Simulation summary

- WCo intermetallic (Pm-3m): r²SCAN (remark: not the ground state) largest local magnetic moment (spin contribution) 1.805 μB
- MgSbTe2Cl (C2/m): PET-OMAD-S (machine-learned potential) E_form -0.69 eV per atom
- strontium niobium oxide Sr2Nb2O7 (Cmc2_1): PBEsol volume per atom 13.7 A^3/atom [experiment: volume = 13.58 Å³/atom (diffraction)]
- MoPd8 (I4/mmm), -1.5% biaxial strain in the (001) plane: HSE06 calculated band gap 0.00 eV
- ZnSc2SnN4 (Pm): r²SCAN (remark: doubtful) orientationally averaged effective hole mass (harmonic average) 3.738 m_e
- TiIr2Ga intermetallic (I4/mmm): HSE06 (remark: without LO-TO splitting) maximum zone-center phonon frequency (no LO-TO splitting) 277 1/cm
- ZrTeSe4 (C2/m), (100)-plane biaxial strain: +1.5%: v2-sregTM orientationally averaged effective hole mass (harmonic average) 0.203 m_e
- PF4 (P1), lattice fixed to that of AsF4: HSE06+D3(BJ) calculated minimum direct band gap 7.539 eV
- lutetium chromium boride LuCrB4 (Cmmm): r²SCAN ρ 8.006 g/cc, average nearest-neighbor distance 1.954 Å, unit-cell edge length a 7.172 Å, lattice parameter b 9.241 Å, lattice parameter c 3.382 Å, average of the 14 shortest interatomic distances from the Lu site 2.645 Å
- ordered In0.5Ga0.5P0.5Sb0.5 (P3m1): SCAN E_form -0.23 eV per atom
- potassium rhenium bromide KReBr6 (R-3): LDA (remark: doubtful: it includes the strain energy of another functional's geometry) E_form -1.10 eV per atom
- AgLi2AsSeS3 (Cm), (100)-plane biaxial strain: -1.2%: HSE06 volume per atom 21.4 A^3/atom
- La4SeS3O4 (Cm): PET-MAD-S 1.6 (machine-learned potential) volume per atom 19.8 A^3/atom
- ordered PtSi0.25Ge0.75 (Pm): MACE-MPA-0 (machine-learned potential) Hill-averaged shear modulus G_H 48.21 GPa, modulus of elasticity (Hill average) 131.1 GPa, polycrystalline Poisson's ratio ν (Hill average) 0.359, longitudinal sound speed in the polycrystalline material 4.107 km s⁻¹, polycrystalline transverse sound velocity 1.924 km s⁻¹, Debye temperature from elastic constants 254.0 K
- PdCoPt4 intermetallic (Pmmm): WC total magnetic moment per atom 0.54 μB per atom
- Ta7Mo intermetallic (R-3m): EAM (force field) wavenumber of the lowest-lying optical phonon at the Brillouin zone centre (negative if imaginary) 82.40 1/cm